Computed values

In5Al2NP6 in Cm, No. 8 by r2SCAN meta-GGA → unit cell dimension a 17.30 angstrom, cell parameter along the b axis 3.992 angstrom, lattice constant c 9.815 angstrom, β (conventional cell) 111.5 °
LiNbO3 in Pm, Hf substituting for Nb, 1 in 6 by HSE06 hybrid DFT (remark: doubtful) → calculated widest DOS gap near the Fermi level EF 2.353 eV; vs experiment: undoped LiNbO3 (R3c): optical gap = 3.79 eV
Ba2PdAg3Sb4 in P-4m2, No. 115, neutral vacancy on the barium sublattice, 30-atom cell, chemical potentials of the pure elements by r2SCAN+SOC (remark: doubtful: it includes the strain energy of another functional's geometry) → formation energy 4.11 eV
Sc4Nb4BiAs3 in Amm2, No. 38 by DFT (PBEsol) → DOS within ~0.4 eV of EF 0.677 states/eV per atom, formation energy referenced to the I4/mmm phases of ScNbBi and ScNbAs 38.26 meV per atom
BaIrRhP2 in I-4m2, No. 119, (1 0 0) slab, 7.8 Å thick layer by DFT (PBEsol) (remark: doubtful: the cells may differ in a second way, such as a distortion that only some of them made, so their differences needn't come from the stated change) → vacuum work function 3.91 eV
hcp copper, substitutional aluminum, (0001)-oriented, in-plane biaxial strain of +1.5%, 1 of 36 sites doped by DFT (PBEsol) → unit cell dimension a 2.562 angstrom, lattice constant c 4.099 angstrom, mean dopant-site bond length (CN = 12) 2.556 angstrom, change in cell volume per atom 0.010 %
SrLaCu2As2 in P-3m1, No. 164, (11-20) slab, 6.2 Å thick layer by r2SCAN+SOC → DOS within ~0.2 eV of EF 0.444 states/eV per atom
delafossite copper gallium oxide in R-3m, No. 166, molybdenum-on-gallium substitution, Mo doping level: 25% by HSE06 hybrid DFT → calculated widest DOS gap near the Fermi level EF 1.843 eV, calculated HOMO-LUMO energy gap ΔEHL 1.843 eV, net μ_spin per cell 3 Bohr magnetons; vs experiment: undoped CuGaO2 (R-3m): band gap = 2.55 eV (powder, optical absorption)
NiPbF6 in R-3, No. 148, (10-10) slab, 4.5 Å thick layer by DFT (PBEsol) → specific surface energy 0.32 J/m²
ZnMoF6 in R-3, No. 148, (11-20) slab, 10.4 Å thick layer by r2SCAN+rVV10 → ionization potential 6.15 eV
Rb2TeSe2 in Cc, neutral Se-on-Te antisite, 30-atom cell, from the pure elements by r2SCAN meta-GGA → formation energy 0.14 eV
MgHf2O5 in Cmcm, (001) surface, 15.5 Å film by r2SCAN meta-GGA → mean nearest-neighbour (NN) spacing 1.972 angstrom, film thickness measured between the outermost atomic centers 14.49 angstrom, closest atom–atom distance 1.832 angstrom
Pb2SnSeTe2 in P3m1, No. 156, neutral antisite selenium on the tellurium sublattice (next to 3 Pb and 3 Sn), 24-atom cell, chemical potentials of the pure elements by HSE06 hybrid DFT (remark: doubtful: it includes the strain energy of another functional's geometry) → formation energy -0.20 eV
Ag2Cu3NiSn2 in Pmm2, No. 25, neutral antisite copper on the tin sublattice (site 1 of 2), cell size N_atoms = 32 by vdW-DF2 → DOS within ~0.4 eV of EF 0.380 states/eV per atom
Mg3PtAu2 in P4/mmm, (101) surface, 12.1 Å film by HSE06 hybrid DFT → calculated energy gap 0.00 eV
CoPt2Ni2 in R3m, No. 160, (11-20) slab, 9.2 Å thick layer by DFT (PBEsol) → mean nearest-neighbour (NN) spacing 2.423 angstrom, film thickness measured between the outermost atomic centers 8.016 angstrom, closest atom–atom distance 2.317 angstrom
YCu2Ga2 in P4/nmm, No. 129, (1 0 0) slab, 8.1 Å thick layer by r2SCAN+SOC → specific surface energy 1.43 J/m²
TaNbWMo in P4mm by HSE06 hybrid DFT → calculated energy gap 0.00 eV
Ag2GaSnSe4 in I-4, No. 82, neutral vacancy on the silver sublattice (site 2 of 2), 40-atom cell, chemical potentials of the pure elements by r2SCAN meta-GGA → formation energy -0.29 eV
NaICl2 in P63/mmc, No. 194, (11-20) slab, 10.9 Å thick layer by optB86b-vdW → ionization potential 5.95 eV
TaNiAl2 in P4/mmm, No. 123, (1 1 0) slab, 6.0 Å thick layer by vdW-DF-C09 → calculated energy gap 0.00 eV
AgAuAl2O4 in P-6m2, No. 187 by DFT (PBEsol) → volume 11.0 Å³ per atom
TaPd3 in Pmmn, No. 59, (0 0 1) slab, 4.8 Å thick layer by optB88-vdW → vacuum work function 5.01 eV
Mg4YPt2 in P42/mnm, neutral Mg-on-Y antisite, 28-atom cell by mBEEF → DOS within ~0.4 eV of EF 0.451 states/eV per atom
MoWCoNi2Si4 in Cm, No. 8 by r2SCAN meta-GGA → bulk modulus B0 195 GPa
Y2HfN3 in P-3m1, No. 164, neutral carbon in an interstitial position, 24-atom cell, chemical potentials of the pure elements by HSE06 hybrid DFT (remark: doubtful: it includes the strain energy of another functional's geometry) → formation energy 3.93 eV
Na3Ba3AsSb2 in P-62m, No. 189 by r2SCAN meta-GGA → enthalpy of formation -1.06 eV per atom
Nb2Cu, thin (101)-oriented layer, t ≈ 8 Å, outermost Cu atoms replaced with Ag by HSE06 hybrid DFT → vacuum work function 4.14 eV
RuPtAl2 in P4/mmm, No. 123, nickel-on-platinum substitution, 1 out of 8 by HSE06 hybrid DFT → ΔE_sub 1.04 eV
K3Ta2BiO9 in P-3m1, No. 164, zirconium-on-tantalum substitution, 1 out of 4 by HSE06 hybrid DFT (remark: doubtful) → net μ_spin per cell 1 Bohr magnetons
Sc5S7 in C2/m, O substituting for S (site 4 of 4), 1 in 21 by DFT (PBEsol) → ΔE_sub -1.33 eV
fluorite-type PtSn2 in Fm-3m by DFT (PBEsol) → bulk modulus B0 109 GPa